First-principles data

Compound; System; measured; Theory; Computed bandgap energy [eV]
Ru (ruthenium metal); (0001)-oriented surface, d_slab = 4.3 Å; bulk Ru (P63/mmc): band gap = 0 eV (a metal, no gap); r2SCAN+rVV10; 0.00